Compound  Symmetry  System  Functional  Remark  Result  experiment
Zn2SSe  P-4m2  -  PBEsol  -  bulk modulus 79 GPa  -
InGaO3  P63/mmc  (0001) biaxial strain, ε = +1.6%  WC  -  calculated smallest direct gap 1.315 eV  unstrained InGaO3 (β-Ga2O3 type, C2/m): band gap = 3.3 eV (approximate)
potassium hexachlorotellurate(IV) (K2TeCl6)  Fm-3m  -  LDA  -  shear modulus (Hill average) 10.14 GPa; Young's modulus (Hill average) 26.63 GPa; elastic constant C11 34.12 GPa; elastic constant C12 18.63 GPa; elastic constant C44 12.14 GPa  -
TiSiS4  P-4m2  -  LDA  -  volume 20.6 Å³ per atom  -
InAlSb2  P3m1  (0001) biaxial strain, ε = +1.2%  HSE06  -  calculated smallest direct gap 0.680 eV  -
InGaSe2  P-6m2  -  PBE+D3(BJ)  -  lattice constant a 3.895 Å; lattice constant c 16.37 Å; density 5.290 g/cm³; mean distance to the nearest neighbour 2.557 Å  -
Cr3GaB4  Pmmm  (001) biaxial strain, ε = +1.2%  LDA  -  density of states within about 0.2 eV of the Fermi level 0.578 states/eV per atom  -
Pb2ZrSnO6  Pmm2  (001) biaxial strain, ε = -0.5%  PBE  -  volume 14.4 Å³ per atom  -
Zr3Ge3N8  R3  -  PET-OMAD-S (machine-learned potential)  -  formation energy -0.75 eV per atom  -
TmNiIn3Al  I4mm  -  PBE  -  volume 21.2 Å³ per atom  -
GaNbC2  P63mc  +3% biaxial strain in the (11-20) plane  MACE-MPA-0 (machine-learned potential)  doubtful: it relaxed to a cell whose proportions differ from the given one's by over 8%  volume 13.3 Å³ per atom  -
Mo4SSeTe6  P3m1  (0001) biaxial strain, ε = +0.8%  LDA  -  energy relative to the unstrained cell 1.398 meV/atom; mean in-plane stress, positive in tension 1.361 GPa  -
B1 iron monoxide  -  -  PET-OMat-S (machine-learned potential)  -  volume 10.6 Å³ per atom  volume = 10.12 Å³/atom (298 K, diffraction)
GeSi5  C2/m  +1% uniaxial strain along [010]  PBEsol  -  lattice constant a 20.06 Å; lattice constant b 3.917 Å; lattice constant c 6.685 Å; density 2.853 g/cm³; mean distance to the nearest neighbour 2.360 Å; shortest distance from Si to its first shell of neighbours 2.346 Å  -
Ge2NBr  Pmn21  -  LDA  without LO-TO splitting  highest zone-center phonon 600 cm⁻¹  -
CrCo3Tl2Se4  P-4m2  [110], [001] shear strain component = +1.2%  rev-vdW-DF2  doubtful  density of states within about 0.2 eV of the Fermi level 0.517 states/eV per atom; spin polarisation near the Fermi level 40.56 %; largest spin moment on one atom 2.592 μB; energy relative to the unstrained cell 0.153 meV/atom; shear stress 0.204 GPa  -
Sn2Ge2SSe7  Cm  -  PET-MAD-S 1.6+D3(BJ) (machine-learned potential)  -  volume 24.1 Å³ per atom  -
In2AlAs3  P3m1  -  HSE03  -  calculated smallest direct gap 0.887 eV  -
NaCaI3  Pnma  -  PET-OMAD-S (machine-learned potential)  without LO-TO splitting  highest zone-center phonon 212 cm⁻¹  -
Eu2Pt2In  C2/c  -  PBE+U  -  magnetic moment 2.86 μB per atom  -
rutile SnO2  P42/mnm  +3% biaxial strain in the (001) plane  rigid-ion Morse (force field)  -  energy relative to the unstrained cell 25.75 meV/atom; mean in-plane stress, positive in tension 10.94 GPa  -
In2SeS  P3m1  at 3 gigapascals  HSE06@PBE  -  calculated smallest direct gap 1.314 eV  -
Fe4Co3Pd  P4/mmm  -  revPBE  -  magnetic moment 2.14 μB per atom  -
WTeSe  -  2D form  LDA  doubtful  ionization energy 4.88 eV  -
Ag2PdP2O7  C2/c  +1% biaxial strain in the (010) plane  PET-OMat-S (machine-learned potential)  -  volume 14.5 Å³ per atom  unstrained Ag2PdP2O7 (C2/c): volume = 13.71 Å³/atom (293 K, diffraction)
Ga2Al3As4P  R3m  -  GFN1-xTB (tight binding)  -  elastic constant C44 26.77 GPa  -
SnWO5  I4mm  -  r2SCAN  doubtful: it includes the strain energy of another functional's geometry  formation energy -1.84 eV per atom  -
Pb2ZnSSe2  Cm  -  PBE  -  formation energy -0.52 eV per atom  -
HfGe2SiO8  C2/m  -  r2SCAN  -  volume 9.6 Å³ per atom  -
manganese gallium nitride (Mn3GaN)  Pm-3m  -  PBE  -  formation energy -0.32 eV per atom  -
PtIr2CoSi4  Pm  -  MS2  doubtful: it includes the strain energy of another functional's geometry  formation energy -0.53 eV per atom  -
tetragonal BaO2  I4/mmm  -  r2SCAN  -  hole mass (harmonic mean over directions) 2.805 m_e  -